Computed values

niobium molybdenum nitride NbMoN2 (P3m1), +1.5% shear strain between [1-100] and [0001] by r2SCAN meta-GGA → N(E) within ~0.2 eV of EF 0.311 states/eV per atom, E_strain 1.734 meV atom⁻¹, shearing stress 3.547 GPa
hafnium zirconium nitride HfZr3N4 (R-3m), -2.25% uniaxial strain along [0001], other dimensions held by AM05 → N(E) within ~0.2 eV of EF 0.285 states/eV per atom
CNNbTi (R3m) by r2SCAN meta-GGA → N(E) within ~0.2 eV of EF 0.343 states/eV per atom
lanthanum gold oxide La2AuO4 (I4/mmm) by DFT (PBEsol) (remark: doubtful) → N(E) within ~0.2 eV of EF 0.062 states/eV per atom
intermetallic TaW2 (Fmmm), -1.2% uniaxial strain along [001] by DFT (PBE) → N(E) within ~0.2 eV of EF 0.446 states/eV per atom, Fermi velocity averaged over the Fermi surface 7.699 10⁵ m/s
intermetallic SrAlSn (P-6m2), on the lattice of SrAlGe by AM05 → N(E) within ~0.2 eV of EF 0.386 states/eV per atom, Fermi velocity averaged over the Fermi surface 6.222 10⁵ m/s
zirconium niobium carbide Zr3NbC4 (R-3m) by DFT (PBEsol) → N(E) within ~0.2 eV of EF 0.269 states/eV per atom
barium tin lead oxide Ba2SnPbO6 (P4/mmm) by DFT (PBEsol) (remark: doubtful) → N(E) within ~0.2 eV of EF 0.056 states/eV per atom
intermetallic HfW (Cmmm) by r2SCAN meta-GGA → N(E) within ~0.2 eV of EF 1.107 states/eV per atom, Fermi velocity averaged over the Fermi surface 5.145 10⁵ m/s, modulus of rigidity (Hill average) 63.47 GPa, Young's modulus E in the Hill approximation 171.3 GPa, Poisson's ratio from the Hill-averaged bulk and shear moduli 0.350, longitudinal wave velocity of the polycrystalline aggregate 4.071 km/s
AgAu2 (Immm), -4.5% biaxial strain in the (001) plane, other dimensions held by TPSS → N(E) within ~0.2 eV of EF 0.257 states/eV per atom, Fermi velocity averaged over the Fermi surface 12.36 10⁵ m/s
As2BiGa4Sb (Pmm2) by vdW-DF (remark: doubtful) → N(E) within ~0.2 eV of EF 0.042 states/eV per atom
TaWMo2P4 (Pmm2), +1.6% biaxial strain in the (001) plane by revPBE → N(E) within ~0.2 eV of EF 0.388 states/eV per atom
BaIn4Si3 (P4/mmm), +2.4% uniaxial strain along [100] by revTPSS → N(E) within ~0.2 eV of EF 0.488 states/eV per atom
Fe (Fm-3m) by DFT (PBE) (remark: doubtful) → N(E) within ~0.2 eV of EF 1.711 states/eV per atom, Fermi velocity averaged over the Fermi surface 3.595 10⁵ m/s, modulus of rigidity (Hill average) 177.3 GPa, Young's modulus E in the Hill approximation 441.0 GPa, elastic stiffness constant C11 428.4 GPa, elastic stiffness constant C12 215.8 GPa; vs experiment: Fe (Im-3m): shear modulus = 80 GPa (average value for common material), Young's modulus = 212 GPa (polycrystal, 293 K, flexural resonance)
BaBiFeO6Sr (F-43m) by RPBE (remark: not the ground state; doubtful) → N(E) within ~0.2 eV of EF 0.129 states/eV per atom, spin polarisation near the Fermi level -76.36 %
potassium bromide K2Br3 (R-3c), at 8 GPa by DFT (PBE) (remark: doubtful) → N(E) within ~0.2 eV of EF 0.447 states/eV per atom
AgTiS2 (R3m) by revPBE → N(E) within ~0.2 eV of EF 0.586 states/eV per atom, Fermi velocity averaged over the Fermi surface 3.289 10⁵ m/s
hafnium niobium carbide HfNbC2 (P4/mmm) by r2SCAN meta-GGA → N(E) within ~0.2 eV of EF 0.281 states/eV per atom, Fermi velocity averaged over the Fermi surface 7.493 10⁵ m/s, modulus of rigidity (Hill average) 213.8 GPa, Young's modulus E in the Hill approximation 512.4 GPa, elastic stiffness constant C11 553.9 GPa, elastic stiffness constant C12 170.2 GPa
intermetallic LiIn3 (Pm-3m) by DFT (PBEsol) (remark: doubtful) → N(E) within ~0.2 eV of EF 0.450 states/eV per atom, Fermi velocity averaged over the Fermi surface 10.59 10⁵ m/s
intermetallic NiCuAl2 (P4/mmm), -2% biaxial strain in the (001) plane by TPSS → N(E) within ~0.2 eV of EF 0.220 states/eV per atom, Fermi velocity averaged over the Fermi surface 8.959 10⁵ m/s
corundum-type O3Ti2, +1% biaxial strain in the (10-10) plane by DFT-LDA (remark: doubtful) → N(E) within ~0.2 eV of EF 0.417 states/eV per atom
tin titanium iron hydride SnTiFe2H2 (Amm2) by r2SCAN meta-GGA (remark: doubtful) → N(E) within ~0.2 eV of EF 0.392 states/eV per atom, spin polarisation near the Fermi level -60.05 %, largest local spin magnetic moment μ_spin 2.067 μB
vanadium nickel telluride VNi3Te8, 2D form, +0.75% biaxial strain in its plane by r2SCAN meta-GGA → N(E) within ~0.2 eV of EF 0.509 states/eV per atom, spin polarisation near the Fermi level 27.58 %, largest local spin magnetic moment μ_spin 1.650 μB
Cl3Hf2P3Pb2 (P-6m2) by WC (remark: doubtful) → N(E) within ~0.2 eV of EF 0.543 states/eV per atom
chromium vanadium oxide CrVO4 (Cmmm) by RPBE → N(E) within ~0.2 eV of EF 0.366 states/eV per atom, spin polarisation near the Fermi level 99.92 %, largest local spin magnetic moment μ_spin 2.299 μB; vs experiment: CrVO4 (Cmcm): ordered moment = 2.1 μB (for Cr, 4.2 K)
AsCrLaS (P4/nmm) by SCAN → N(E) within ~0.2 eV of EF 0.188 states/eV per atom, largest local spin magnetic moment μ_spin 3.423 μB
rocksalt NTi, -4.5% biaxial strain in the (001) plane by revPBE → N(E) within ~0.2 eV of EF 0.396 states/eV per atom, Fermi velocity averaged over the Fermi surface 7.327 10⁵ m/s, E_strain 90.79 meV atom⁻¹, average in-plane stress (tensile positive) -37.21 GPa
platinum nickel silicide PtNiSi2 (P4mm) by rev-vdW-DF2 → N(E) within ~0.2 eV of EF 0.268 states/eV per atom, Fermi velocity averaged over the Fermi surface 5.637 10⁵ m/s
La2ScRuO6 (P4/mmm), at 6 GPa by DFT (PBEsol) → N(E) within ~0.2 eV of EF 0.341 states/eV per atom, spin polarisation near the Fermi level -16.34 %
chromium manganese selenide Cr3MnSe4 (P2/m), +3.6% uniaxial strain along [100], other dimensions held by r2SCAN meta-GGA → N(E) within ~0.2 eV of EF 0.733 states/eV per atom, spin polarisation near the Fermi level -21.75 %, largest local spin magnetic moment μ_spin 4.115 μB
Mg5In (P-62m), +2.4% biaxial strain in the (0001) plane, other dimensions held by DFT (PBE) (remark: doubtful) → N(E) within ~0.2 eV of EF 0.433 states/eV per atom, E_strain 6.597 meV atom⁻¹
intermetallic WMo3 (P2/m), -1.2% uniaxial strain along [001] by DFT (PBEsol) → N(E) within ~0.2 eV of EF 0.566 states/eV per atom, Fermi velocity averaged over the Fermi surface 7.212 10⁵ m/s, σ_uniaxial (tensile > 0) -4.594 GPa